At the r²SCAN+D3, with HSE06's ε∞ level, spinel CdCr2O4 (space group Fd-3m) shows an ε(0) of 10.
According to revPBE+D3, ilmenite-type nickel titanate (remark: D3 may have made this false) has an ε(0) of 25. In the lab, it shows a static permittivity of 17.8 (ceramic, microwave frequency (GHz)).
At the r²SCAN+D3 level, orthorhombic yttrium orthoaluminate shows an ε(0) of 16. Measurements on it find a static permittivity of 16 (orthorhombic, at 1 MHz).
According to r²SCAN+D4, rock-salt RbBr (space group Fm-3m) has an ε(0) of 5. In experiments on it, the static permittivity is 4.86 (NaCl type).
According to HSE06+D3, sodium tungstate (space group Fd-3m) has an ε(0) of 6. Experiment gives it a static permittivity of 5.6 (ceramic, microwave frequency).
At the PBE0 level, rock salt strontium oxide shows an ε(0) of 17. In the lab, it shows a static permittivity of 13.3 (273 K, dielectric measurement at 2 MHz).
At the PBE level, strontium gallate (space group P2_1/c) shows an ε(0) of 11. Experimentally, it has a static permittivity of 9.2 (ceramic, microwave frequency, sintered at 1275 C).
At the LDA level, double perovskite barium magnesium tungstate (space group Fm-3m) shows an ε(0) of 21. When it is measured, the static permittivity is 20 (perovskite, ceramic, microwave frequency).
According to PBE+U, Cr2O3 (space group R-3c) has an ε(0) of 12. Experiment gives it a static permittivity of 11.9.
According to HSEsol, beta-GaS (space group P63/mmc) has an ε(0) of 7. As measured, GaS (P63/mmc) has a static permittivity of 8.63 (average over crystal directions).
According to r²SCAN+D3, fluorite-type strontium chloride has an ε(0) of 7. Experimentally, it has a static permittivity of 9.19 (298 K).
At the r²SCAN+rVV10 level, aragonite CaCO3 (space group Pnma) shows an ε(0) of 9. In the lab, it shows a static permittivity of 8.67 (aragonite, at 1 MHz).
At the B3LYP level, gadolinium orthoferrite (space group Pnma) shows an ε(0) of 34.
At the HSEsol level, BaSm2ZnO5 (space group Pnma) shows an ε(0) of 21. Measurements on it find a static permittivity of 18.5 (ceramic, microwave frequency (GHz)).
At the PBE level, KTP-type thallium titanyl phosphate shows an ε(0) of 26.
At the PBE level, wulfenite (PbMoO4) (space group I41/a) shows an ε(0) of 38. Experimentally, it has a static permittivity of 34 (along a).
At the PBEsol level, orthorhombic GeS (space group Pnma) shows an ε(0) of 31. Experimentally, it has a static permittivity of 25.1 (along c).
At the HSEsol level, double perovskite strontium yttrium niobate shows an ε(0) of 29. Experiment gives it a static permittivity of 32 (ceramic, microwave frequency).
According to HSEsol, siderite (iron carbonate) (space group R-3c) has an ε(0) of 8. Measurements on it find a static permittivity of 6.78 (siderite, natural mineral).
According to PBE+D3, yttrium aluminum garnet (YAG) has an ε(0) of 12. Experimentally, it has a static permittivity of 10.6 (garnet).
According to LDA, HgSb4S8 (space group C2/c) has an ε(0) of 80. Experiment gives HgSb4S8 (C2/c) a static permittivity of 27 (livingstonite, single crystal, in the basal plane, 295 K, at microwave frequency, natural crystal, microwave dielectric spectroscopy).
According to r²SCAN+rVV10, malayaite (CaSnSiO5) has an ε(0) of 19. In experiments on it, the static permittivity is 11.4 (polycrystal, microwave dielectric measurement).
At the r²SCAN0 level, rock-salt KCl (space group Fm-3m) shows an ε(0) of 5. In the lab, it shows a static permittivity of 4.84 (NaCl type).
According to LDA, zinc telluride (space group F-43m) has an ε(0) of 11. Experiment gives ZnTe (F-43m) a static permittivity of 9.67 (sphalerite).
At the HSEsol level, magnesium silicide (space group Fm-3m) shows an ε(0) of 20. Measurements on it find a static permittivity of 20 (300 K, quoted from Madelung's handbook).
According to BLYP, B3 beryllium telluride has an ε(0) of 9.
At the r²SCAN+rVV10 level, MgO (space group Fm-3m) shows an ε(0) of 10. In the lab, it shows a static permittivity of 9.8 (periclase).
According to LDA, zinc blende aluminum phosphide has an ε(0) of 10. When it is measured, the static permittivity is 9.9 (zincblende).
At the r²SCAN+rVV10 level, BaGa2Ge2O8 (space group P2_1/c) shows an ε(0) of 7. Experiment gives it a static permittivity of 7 (P21/a, ceramic, at ~13 GHz, 98% dense).
At the HSE06 level, cubic indium phosphide (space group F-43m) shows an ε(0) of 12. Measurements on it find a static permittivity of 12.56 (neither constant stress nor constant strain).
At the revPBE level, nickel orthoborate (space group Pnnm) shows an ε(0) of 10.
According to PBE+D3, chalcopyrite CdGeP2 (space group I-42d) has an ε(0) of 15. As measured, CdGeP2 (I-42d) has a static permittivity of 12.02 (chalcopyrite).